Calculated properties

copper(II) tantalate (Imm2) by r²SCAN => a-axis lattice constant 5.654 Å, unit-cell edge length b 7.418 Å, cell parameter along the c axis 5.177 Å
PbCdSn2Se4 (C2/m) by GGA-PBEsol => a-axis lattice constant 13.77 Å, unit-cell edge length b 4.200 Å, cell parameter along the c axis 7.298 Å, theoretical density 6.978 g/cm3, average nearest-neighbor distance 2.896 Å, angle between the a and c axes of the conventional cell 100.1 degrees
BaCa4Mg (P4/mmm), Ag at the Mg position, 1-in-4 replacement by r²SCAN => a-axis lattice constant 4.034 Å, cell parameter along the c axis 15.47 Å, ⟨dNN⟩ (dopant site, 8-fold coordination) 3.305 Å, volume change per atom -1.758 %
KNaLaNbO5 (P4/nmm), Sn at the Nb position, 1-in-4 replacement by r²SCAN => a-axis lattice constant 5.794 Å, cell parameter along the c axis 8.369 Å, ⟨dNN⟩ (dopant site, 5-fold coordination) 2.019 Å, volume change per atom 1.119 %
WSi2C3, (010) slab, slab thickness of about 14 Å, surface indexed in the ordered cell by GGA-PBEsol => a-axis lattice constant 3.040 Å, unit-cell edge length b 4.611 Å, average nearest-neighbor distance 1.865 Å, height difference Δz between the highest and lowest atoms 12.89 Å
Zr4Ag3 (I4/mmm) by r²SCAN => a-axis lattice constant 3.389 Å, cell parameter along the c axis 25.13 Å, theoretical density 7.924 g/cm3, average nearest-neighbor distance 2.944 Å, shortest interatomic distance d_min 2.836 Å
Na3MoO3F3 (R3) by HSE => a-axis lattice constant 5.620 Å, cell parameter along the c axis 14.71 Å [measured: a = 5.631, c = 14.546 Å (diffraction)]
SnGeSe2 (P3m1), Bi at the Ge position (site 2 of 3), 1-in-9 replacement by r²SCAN => a-axis lattice constant 4.053 Å, cell parameter along the c axis 22.00 Å, ⟨dNN⟩ (dopant site, 6-fold coordination) 2.986 Å, volume change per atom 1.126 %
Pd3In (Pm-3m), As at the In position, 1-in-8 replacement by r²SCAN => a-axis lattice constant 3.995 Å, ⟨dNN⟩ (dopant site, 12-fold coordination) 2.791 Å, volume change per atom -0.765 %
MgZr2Rh (P4mm) by r²SCAN => a-axis lattice constant 3.249 Å, cell parameter along the c axis 7.444 Å
Pb3S2Te (P-1), I substituting for Te, 1 in 4 by r²SCAN => a-axis lattice constant 4.391 Å, unit-cell edge length b 7.558 Å, cell parameter along the c axis 11.54 Å, ⟨dNN⟩ (dopant site, 6-fold coordination) 3.358 Å, volume change per atom 1.508 %
Rb2NiBr5 (I4mm) by r²SCAN => a-axis lattice constant 7.532 Å, cell parameter along the c axis 9.706 Å
HfIrRhNi (Pmmm) by r²SCAN => a-axis lattice constant 3.761 Å, unit-cell edge length b 3.904 Å, cell parameter along the c axis 3.925 Å
Ga2AlBAs4 (P-42m), Ge at the Al position, 1-in-8 replacement by r²SCAN => a-axis lattice constant 5.479 Å, cell parameter along the c axis 5.434 Å, ⟨dNN⟩ (dopant site, 4-fold coordination) 2.458 Å, volume change per atom 0.447 %
BaLaAl2Ge2 (P-3m1) by r²SCAN => a-axis lattice constant 4.292 Å, cell parameter along the c axis 9.757 Å, theoretical density 5.073 g/cm3, average nearest-neighbor distance 2.802 Å, shortest interatomic distance d_min 2.479 Å
Sr2FeTaO6 (P21/c) by HSE (remark: not the ground state) => a-axis lattice constant 5.622 Å, unit-cell edge length b 5.606 Å, cell parameter along the c axis 9.709 Å, theoretical density 6.763 g/cm3, average nearest-neighbor distance 2.097 Å, angle between the a and c axes of the conventional cell 125.4 degrees
Rb2AgVSe4 (Fddd) by r²SCAN => a-axis lattice constant 6.010 Å, unit-cell edge length b 13.90 Å, cell parameter along the c axis 24.11 Å, theoretical density 4.258 g/cm3, average nearest-neighbor distance 2.636 Å, shortest interatomic distance d_min 2.305 Å [measured: a = 5.995, b = 13.7, c = 23.927 Å (on the paper's own axes)]
Li2Tl (Cmcm), In substituting for Tl, 1 in 12 by r²SCAN => a-axis lattice constant 4.690 Å, unit-cell edge length b 10.20 Å, cell parameter along the c axis 4.743 Å, ⟨dNN⟩ (dopant site, 14-fold coordination) 3.099 Å, volume change per atom -0.162 %
Co2NiAg (I4/mmm) by r²SCAN => a-axis lattice constant 3.575 Å, cell parameter along the c axis 7.782 Å
hexagonal nickel(II) selenide (P6_3/mmc) by r²SCAN => a-axis lattice constant 3.652 Å, cell parameter along the c axis 5.259 Å, theoretical density 7.526 g/cm3, average nearest-neighbor distance 2.485 Å, mean nearest-neighbour (NN) distance of nickel for a coordination number of 8 2.521 Å [measured: a = 3.661, c = 5.356 Å (NiAs type (β), 293 K, Ni-rich phase boundary, cooled from 550 °C, X-ray powder diffraction), density 7.2 g/cm³ (hexagonal, 298 K)]
Y4Sb3Bi (Pm-3m) by r²SCAN => a-axis lattice constant 6.239 Å
ZrSnPtSe6 (P3m1) by r²SCAN+D3(BJ) => a-axis lattice constant 3.771 Å, cell parameter along the c axis 17.76 Å
CrPtPd6 (P4/mmm), Ga at the Pt position, 1-in-4 replacement by r²SCAN => a-axis lattice constant 5.497 Å, cell parameter along the c axis 3.927 Å, ⟨dNN⟩ (dopant site, 12-fold coordination) 2.740 Å, volume change per atom -0.295 %
MnP-type PdGe (Pnma) by r²SCAN => a-axis lattice constant 5.765 Å, unit-cell edge length b 3.568 Å, cell parameter along the c axis 6.276 Å, theoretical density 9.212 g/cm3, average nearest-neighbor distance 2.493 Å, mean nearest-neighbour (NN) distance of palladium for a coordination number of 10 2.741 Å [measured: a = 5.8, b = 3.5 Å (powder, X-ray diffraction, on the paper's own axes)]
cubic Laves phase TaCo2, Nb at the Co position, 1-in-16 replacement by r²SCAN => a-axis lattice constant 6.825 Å, ⟨dNN⟩ (dopant site, 6-fold coordination) 2.469 Å, volume change per atom 3.082 %
Bi2InS4I (C2/m), Cl at the S position (next to 1 Bi and 2 In), 1-in-24 replacement by r²SCAN => a-axis lattice constant 12.76 Å, unit-cell edge length b 3.979 Å, cell parameter along the c axis 9.866 Å, ⟨dNN⟩ (dopant site, 3-fold coordination) 2.929 Å, volume change per atom 0.834 %
CdSn3Te4 (P4/mmm) by r²SCAN => a-axis lattice constant 4.456 Å, cell parameter along the c axis 12.56 Å
ScSbSe3 (Cm) by r²SCAN+D3(BJ) => a-axis lattice constant 6.807 Å, unit-cell edge length b 3.930 Å, cell parameter along the c axis 9.747 Å, theoretical density 5.286 g/cm3, average nearest-neighbor distance 2.713 Å, mean nearest-neighbour (NN) distance of antimony for a coordination number of 6 2.893 Å
BaTiO3 (C2221), Sc substituting for Ti (site 2 of 2), 1 in 6 by r²SCAN => a-axis lattice constant 5.774 Å, unit-cell edge length b 9.972 Å, cell parameter along the c axis 14.20 Å, ⟨dNN⟩ (dopant site, 6-fold coordination) 2.089 Å, volume change per atom 2.332 %
TaNbAsP (P1) by GGA-PBEsol => a-axis lattice constant 3.370 Å, unit-cell edge length b 3.377 Å, cell parameter along the c axis 17.33 Å
Mn2Al (I4/mmm) by r²SCAN => a-axis lattice constant 2.773 Å, cell parameter along the c axis 8.807 Å, theoretical density 6.711 g/cm3, average nearest-neighbor distance 2.397 Å, shortest interatomic distance d_min 2.341 Å
Ti2TaZn6 (P6/mmm), Au substituting for Zn, 1 in 18 by r²SCAN => a-axis lattice constant 7.359 Å, cell parameter along the c axis 2.893 Å, ⟨dNN⟩ (dopant site, 3-fold coordination) 2.518 Å, volume change per atom 0.905 %